Simulation summary

| crystal | symmetry | system | functional | remark | volume [Å^3/atom] | experiment |
|---|---|---|---|---|---|---|
| GaAlAs₂ | C2/m | - | DFT (PBEsol) | - | 23.3 | - |
| Hf₆MnAs₂ | P6̄2m | - | DFT (PBEsol) | - | 18.3 | - |
| Pt₂Ag₃ | I4/mmm | - | optB88-vdW | - | 16.7 | - |
| LaZrP2 | R-3m | - | PET-OMat-S (machine-learned potential) | - | 22.3 | - |
| Nb3Ru4In | R-3m | +0.75% biaxial strain in the (0001) plane | DFT (PBEsol) | - | 15.7 | - |
| Ni₄Au₅ | I4/mmm | - | EAM (force field) | - | 14.5 | - |
| SrCu₂SiS₄ | P4̄2c | under 4.5 GPa pressure | DFT (r2SCAN) | - | 19.9 | - |
| Y₃Co₇Pd₂ | R3̄m | - | hybrid DFT (HSE06) | doubtful | 16.7 | - |
| Ba₂Pd₃O₅ | Cmmm | under 5 GPa pressure | MACE-MPA-0 (machine-learned potential) | - | 15.8 | - |
| MgBeHg₄Se₆ | P3m1 | - | DFT (PBEsol) | - | 26.5 | - |
| PbGeAs₂ | I4̄2d | - | OFR2 | - | 25.6 | - |
| RhCu₇ | Fm3̄m | (001) plane strained biaxially by -2% | r2SCAN+rVV10 | - | 11.5 | - |
| Al₂GeS | I4̄2d | under 4 GPa pressure | DFT (PBEsol) | - | 20.8 | - |
| CoAgRu₆ | P2/m | - | DFT (PBEsol) | - | 13.4 | - |
| Zr₄GaB | P4/mcc | - | DFT (PBEsol) | - | 17.8 | - |
| TaV₃O₈ | R3̄ | - | rev-vdW-DF2 | - | 9.6 | - |
| C₂HgN₂ | I4̄2d | - | HSE06+D3 | - | 20.9 | volume 20.64 Å³/atom (diffraction) |
| Cr2AlInSe6 | Cm | spins alternating (001) planes | r2SCAN+rVV10 | - | 23.1 | - |
| CaLaGaPb | Amm2 | - | PET-OMat-S (machine-learned potential) | - | 30.6 | - |
| ZnCN₂ | R3̄m | - | PET-OMAD-S (machine-learned potential) | - | 10.5 | ZnCN2 (I-42d): volume 13.16 Å³/atom (293 K, diffraction) |
| LiTaS3 | Pnma | +1% biaxial strain in the (010) plane | PET-OMAD-S (machine-learned potential) | - | 18.2 | - |
| Mg₃CdO₄ | Cmmm | - | r2SCAN+rVV10 | - | 10.3 | - |
| NaCrHfTe₄ | Cm | - | DFT (r2SCAN) | - | 31.4 | - |
| Zr₄Co₂NiZn | R3̄m | - | SevenNet-l3i5 (machine-learned potential) | - | 16.8 | - |
| MgGa2Te4 | I422 | at 4 GPa | DFT (r2SCAN) | - | 27.1 | - |
| MgZnS₂ | Cc | - | DFT (PBEsol) | - | 20.8 | - |
| Y3C | R-3m | - | DFT (PBEsol) | - | 24.5 | - |
| CoPtNi₂Si₄ | Pm | uniaxial strain ε = -2% along [100] | GFN1-xTB (tight binding) | doubtful: it relaxed to a cell whose proportions differ from the given one's by over 8% | 13.9 | - |
| Sc₄PAsBi₂ | P2/m | - | DFT (r2SCAN) | - | 23.2 | - |
| CoPt₄ | R3̄m | parallel (FM) spin order | DFT-LDA | - | 14.0 | - |
| Xe | Fm-3m | at 8 GPa | HSE06+D3 | - | 37.1 | - |
| BaGa₂B₂O₇ | Cmcm | (001) plane strained biaxially by -4.5% | DFT (r2SCAN) | - | 11.8 | unstrained BaGa2B2O7 (Cmcm): volume 12.36 Å³/atom (diffraction) |